{"formula": "CuCd2GaSe4", "sg": "I-42m", "xc": "PET-OMat-S (machine-learned potential)", "volume per atom [A^3/atom]": 26.1}
{"formula": "GeBiSbTe4", "case": "sheet", "xc": "PBE0@PBE", "computed band gap Eg [eV]": 1.29}
{"formula": "InAlP2", "sg": "P-4m2", "case": "+0.8% biaxial strain in the (001) plane", "xc": "GFN1-xTB (tight binding)", "remark": "without LO-TO splitting", "highest-frequency Γ mode without LO–TO splitting [cm^-1]": 362}
{"formula": "RbYOSe", "sg": "Pmm2", "xc": "DFT (PBEsol)", "remark": "doubtful", "static relative permittivity": 7.4}
{"formula": "CuF2", "sg": "Pbca", "case": "under uniaxial strain of +1% in the [100] direction", "xc": "LDA+U", "maximum local spin moment [μB]": 0.775, "strain-induced change in total energy [meV atom⁻¹]": 0.286, "uniaxial stress σ (positive in tension) [GPa]": 0.950, "observed": "CuF2 (P21/c): ordered moment 0.75 μB (for Cu, at 1.9 K, by neutron diffraction, on a powder)"}
{"formula": "PbZrS3", "sg": "Pnma", "case": "-3.6% biaxial strain in the (010) plane", "xc": "DFT (PBE)", "harmonic average of the effective mass of holes over crystal directions [m_0]": 0.768, "strain-induced change in total energy [meV atom⁻¹]": 12.53, "average in-plane stress (σxx + σyy)/2 (tensile > 0) [GPa]": -2.386}
{"formula": "Pt3PdGeSi3", "sg": "Pm", "case": "(010)-plane biaxial strain: +3%", "xc": "PET-OMAD-S (machine-learned potential)", "volume per atom [A^3/atom]": 15.4}
{"formula": "Ge2Sc2S2Te3", "sg": "Cm", "xc": "DFT (PBE)", "computed band gap Eg [eV]": 0.72}
{"formula": "rock-salt BaTe", "sg": "Fm-3m", "xc": "r2SCAN meta-GGA", "remark": "without LO-TO splitting", "highest-frequency Γ mode without LO–TO splitting [cm^-1]": 94}
{"formula": "Ta5W3", "sg": "Im-3m", "xc": "PET-OMat-S (machine-learned potential)", "frequency of the lowest Γ-point optical mode (negative values denote imaginary frequencies) [cm^-1]": 113.9}
{"formula": "WMoSi4", "sg": "C2/m", "case": "-4.5% biaxial strain in the (001) plane", "xc": "DFT (PBEsol)", "cell parameter a [Å]": 8.070, "lattice constant b [Å]": 3.054, "unit-cell parameter c [Å]": 6.506, "D_calc [g/cm^3]": 8.700, "average nearest-neighbor distance ⟨dNN⟩ [Å]": 2.508, "shortest Mo nearest-neighbour distance [Å]": 2.519}
{"formula": "W4SeS7", "sg": "R3m", "case": "(0001)-plane biaxial strain: -1%", "xc": "PBE+D3(BJ)", "volume per atom [A^3/atom]": 17.4}